First-principles data

monoclinic CoNi2Ge2 (space group P2_1/m, #11) by r²SCAN => largest local moment 0.72 μ_B, μ_0M 0.00 T, magnitude of the spin polarisation P at the Fermi energy 0.00 %, energy advantage of parallel spin alignment over the best alternative arrangement -9 meV per magnetic atom
NaCl-type VH(210) by r²SCAN => workfunction 3.7 eV
monoclinic Tl2Hg3Te4 (space group C2/c, #15) by r2SCAN+rVV10 => atomic volume 32 Å³/atom; vs measured: volume 31.42 Å³/atom (293 K, diffraction)
triclinic ReTe2Cl12 (space group P-1, #2) by r2SCAN+rVV10 => atomic volume 27 Å³/atom; vs measured: ReTe2Cl12 (R-3): volume 28.20 Å³/atom (diffraction)
MnSnS2 (space group Pmn21) by r2SCAN+rVV10 => calculated band-gap energy 0.6 eV
monoclinic Mg4W2O9 (space group C2/c, #15) by r2SCAN+U => ΔE_f -2.6 eV/atom
tetragonal Ba2PtSiO6 (space group P4_1, #76) by r²SCAN => atomic volume 18 Å³/atom
Sr2BiAlO5 (space group Pc) by r²SCAN => mass per unit volume 5.56 g/cm^3, atomization energy per atom 5.30 eV/atom
La5Ni3Fe3O18 (space group Cm) by r2SCAN+U => calculated band-gap energy 0.0 eV
TaMoC (space group P4/nmm) by r²SCAN => mass per unit volume 12.56 g/cm^3, atomization energy per atom 7.55 eV/atom, DOS at the Fermi level 0.226 per eV per atom
tetragonal InOsO4 (space group I4_1md, #109) by HSE => mean AM spin splitting at the HSE06 level 0.122 eV
CrSBr (space group Pmmn), transition: Curie by HSE06 fit to orders => mean-field estimate of the Curie point from J_ij fitted to HSE06 spin-configuration energies 284 K, Curie–Weiss temperature Θ_CW from a spin-model fit to HSE06 energies of magnetic orders 284 K, magnon bandwidth W from a fit to HSE06 energies of magnetic configurations 68 meV; vs measured: highest magnon energy 45 meV (roughly, by inelastic neutron scattering, on single crystals)
BaCu3PSe5 (space group P1) by r²SCAN => calculated band-gap energy 0.0 eV
SnMoO3 (space group Pc) by r2SCAN+rVV10 => mass per unit volume 6.57 g/cm^3, E_compound − E_competing phases 32 meV atom⁻¹, atomization energy per atom 5.45 eV/atom, DOS at the Fermi level 0.13 per eV per atom
tetragonal Co3MoN4 (space group I-42m, #121) by r²SCAN => calculated smallest direct gap 0.18 eV, calculated band gap in the presence of spin-orbit coupling 0.08 eV
monoclinic FeGeO3(OH) (space group Cc, #9) by r²SCAN (remark: not an altermagnet) => current spin polarization along the optimal direction 0.00 %, largest altermagnetic band splitting 0.00 eV, average altermagnetic spin splitting 0.000 eV